DFT results

Cu3WSbSe3 (space group R3m)
functional: r2SCAN
bulk modulus: 41 GPa

CsBa$_2$Sr(CN$_2$)(N$_3$)F$_4$ (space group Cmme)
functional: r2SCAN+rVV10
shear modulus: 17 GPa
Young's modulus: 46 GPa

ordered Mg$_{0.875}$Cd$_{0.125}$CuP (space group Pm)
functional: r2SCAN
energy above competing phases: 18 meV/atom
cohesive energy: 3.42 eV/atom

Cu$_3$AsS$_4$ (space group P-43m)
functional: HSE06+D3
volume: 22.1 Å³ per atom
measured: Cu3AsS4 (Pmn21): volume 18.37 Å³/atom (diffraction)

Li$_2$HfGeO$_5$ (space group P4/nmm)
functional: r2SCAN+rVV10
density: 5.64 g/cm³
energy above competing phases: 86 meV/atom
cohesive energy: 5.80 eV/atom

PaF$_5$ (space group Cmcm)
functional: r2SCAN+rVV10
energy of formation: -3.95 eV per atom

Cu$_4$ZnAl (space group Amm2), slab: large
functional: RPBE
remark: −1.17 eV on another face
adsorption energy of H less that of CH3 by RPBE: -0.82 eV

Ag$_3$CdO$_4$(111) surface (space group P-43n)
functional: r2SCAN
surface energy: 0.89 J/m²

Cs2ZnTiTe4 (space group Fddd)
functional: r2SCAN
volume: 41.4 Å³ per atom

TiVC$_2$ (space group R-3m), neutral vanadium vacancy, V-rich growth conditions
functional: r2SCAN
remark: sensitive to the supercell
defect formation energy: 5.12 eV

AlCrO$_3$(01-12) surface (space group R-3)
functional: r2SCAN
ionization potential: 5.47 eV

CaY$_2$Th$_2$Se$_8$ (space group R-3m)
functional: G0W0 with spin-orbit coupling
calculated band gap: 3.10 eV

MgBe$_3$Te$_4$ (space group Pmn2$_1$)
functional: r2SCAN
shear modulus: 30 GPa
Young's modulus: 75 GPa

Ga$_8$Ti$_8$O$_{27}$S (space group P1)
functional: HSE06
calculated band gap: 3.91 eV

LiNiCuSi (space group F-43m)
functional: r2SCAN
shear modulus: 71 GPa
Young's modulus: 183 GPa

Al$_{12}$Zr$_{35}$N$_{25}$ (space group C2/m)
functional: PBEsol
net moment: 0.00 μB per atom

K$_2$ZnMo$_2$O$_8$ (space group P-3m1)
functional: r2SCAN
energy of formation: -2.08 eV per atom

WO$_3$ (space group P6)
functional: r2SCAN
shear modulus: 48 GPa
Young's modulus: 129 GPa

SrLa$_2$IrO$_6$ (space group P2$_1$/c)
functional: r2SCAN
net moment: 0.00 μB per atom

Sn$_3$Si$_2$Te$_6$ (space group R-3c)
functional: HSE06
energy of formation: -0.13 eV per atom

K$_2$OsO$_3$ (space group Immm)
functional: r2SCAN+rVV10
energy of formation: -1.44 eV per atom

Hf3GeO2(AsO4)4 (space group Cm)
functional: r2SCAN
density: 5.74 g/cm³
energy above competing phases: 31 meV/atom
cohesive energy: 5.49 eV/atom

Sr$_4$Pb$_4$FeGa$_3$V$_4$O$_{24}$ (space group P-43m)
functional: HSE06
energy of formation: -2.11 eV per atom

SrMoN$_2$(11-21) surface (space group P6$_3$/mmc)
functional: r2SCAN
surface energy: 0.95 J/m²